Calculated properties

* MgHfN2 (space group I41/amd): DFT-r2SCAN volume 11.1 Å³ per atom
* ordered Mg0.5Zn0.5O (space group C2/m), at 10 GPa: TASK calculated smallest direct gap 4.447 eV [measured: Mg0.5Zn0.5O (alloy, P63mc): band gap = 4.5 eV (film)]
* BaSr3O4 (space group P63/mmc): DFT-PBEsol energy of formation -2.69 eV per atom
* V3Mo3Sn2 (space group R32): MACE-MPA-0 (machine-learned potential) elastic constant C44 105.6 GPa, Poisson's ratio (Hill average) 0.297, longitudinal speed of sound in a polycrystal 5.676 km/s, transverse speed of sound in a polycrystal 3.047 km/s, elastic Debye temperature 402.0 K
* ordered Mg0.5Zn0.5S0.5Se0.25Te0.25 (space group Pm): AM05 (remark: doubtful: it includes the strain energy of another functional's geometry) energy of formation -0.87 eV per atom
* LaBiO4 (space group C2/c): DFT-PBEsol elastic Debye temperature 354.5 K
* BaAs3 (space group C2/m): DFT-r2SCAN shortest distance from Ba to its first shell of neighbours 3.277 Å, longest distance from Ba to its first shell of neighbours 3.785 Å
* CoWF6 (space group R-3): DFT-r2SCAN lowest optical phonon at the zone centre (negative if imaginary) -181.1 cm⁻¹
* trimanganese silicide (space group Pm-3m): DFT-PBEsol lowest optical phonon at the zone centre (negative if imaginary) 232.4 cm⁻¹
* Sc2PbZrO6 (space group R3): DFT-PBEsol elastic constant C13 94.01 GPa, elastic constant C33 195.9 GPa, elastic constant C44 57.54 GPa, Poisson's ratio (Hill average) 0.319, longitudinal speed of sound in a polycrystal 6.114 km/s, transverse speed of sound in a polycrystal 3.152 km/s
* Y2RhNi (space group P4/mmm): DFT-PBEsol (remark: doubtful) density of states within about 0.2 eV of the Fermi level 0.530 states/eV per atom
* Cs2Rb2BeAsP (space group R3m): BEEF-vdW bulk modulus 13 GPa
* Ti2GaN (space group R-3m): DFT-PBEsol (remark: without LO-TO splitting) top optical phonon 615 cm⁻¹
* AuInSb2 (space group P4/mmm): MS2 energy of formation 0.10 eV per atom
* AgNbMoAl (space group P4mm): DFT-r2SCAN volume 16.9 Å³ per atom
* Ti6In2CN (space group Fm-3m): DFT-PBEsol energy of formation -0.82 eV per atom